According to MACE-MPA-0 (machine-learned potential), NbCo4Al3 (No. 139) (+2% biaxial strain in the (001) plane) has a cell volume per atom of 12.5 Å^3/atom.

At the PBEsol level, Fe2AgS4 (No. 227) (remark: not the ground state) shows a D(E) averaged from about 0.4 eV below to about 0.4 eV above EF of 0.975 states/eV per atom, a spin polarisation in the vicinity of the Fermi level of -57.24 % and a largest local spin magnetic moment μ_spin of 1.105 μ_B.

According to HSE06, YB2C (No. 51) has a D(E) averaged from about 0.2 eV below to about 0.2 eV above EF of 0.196 states/eV per atom.

According to PBEsol, Sc3NiGa3Ge2 (No. 189) has a ΔHf of -0.75 eV/atom.

According to B3LYP, wurtzite CdTe (P63mc) (-0.8% biaxial strain in the (10-10) plane) has a calculated band gap of 1.68 eV. Experimentally, CdTe (wurtzite, P63mc) has a band gap of 1.53 eV (nanostructure, micro-photoluminescence).

At the rev-vdW-DF2 level, In2TeSe (No. 156) (P3m1 order with 0% unlike pairs) shows an E − E(P-6m2 order, 33% unlike pairs) of 0.698 meV per atom.

At the r2SCAN level, La8Pd2Se2S3O (No. 12) (at 3 GPa) shows a unit cell dimension a of 14.36 Å, a lattice constant b of 8.122 Å, a lattice parameter c of 8.314 Å, a ρ of 6.627 g/cc, a mean nearest-neighbour distance of 2.837 Å and a minimum distance from Se to its nearest neighbors of 2.967 Å.

At the AM05 level, Ru3CuAl4 (No. 47) shows a ΔHf of -0.61 eV/atom.

At the PBEsol level, KHBr2 (No. 166) shows an elastic constant C13 of 9.20 GPa, an elastic constant C33 of 20.23 GPa, an elastic constant C44 of 1.16 GPa, a Poisson's ratio (Hill) of 0.427, a polycrystalline longitudinal sound velocity of 2.292 km s⁻¹ and a polycrystalline transverse sound velocity of 0.818 km s⁻¹.

According to PBEsol+D3, Sr2Au2PAs (P-6m2) has a cell volume per atom of 22.9 Å^3/atom.

According to HSE06, Rh5PtNi4 (No. 156) (-3.6% uniaxial strain along [0001], other dimensions held) (remark: doubtful) has a σ (uniaxial, tension positive) of -14.30 GPa.

At the PBEsol+U level, DyPtPb (No. 216) (remark: not the ground state; doubtful: the cells may be in different spin or electronic states, so their differences needn't come from the stated change) shows a cell volume per atom of 25.4 Å^3/atom.

At the LDA level, FeCo3N (Pm-3m) (+2.4% uniaxial strain along [110]) shows a cell volume per atom of 9.9 Å^3/atom.

According to PBEsol, Pd8Mn (I4/mmm) (spins alternating (001) planes) has a unit cell dimension a of 8.187 Å, a lattice parameter c of 3.873 Å, a ρ of 11.60 g/cc and a mean nearest-neighbour distance of 2.701 Å.

According to HSE12, Co3AuAl4 (No. 156) has a calculated band gap of 0.00 eV.

At the r2SCAN level, RhGa2Al6 (No. 189) shows a cell volume per atom of 16.2 Å^3/atom.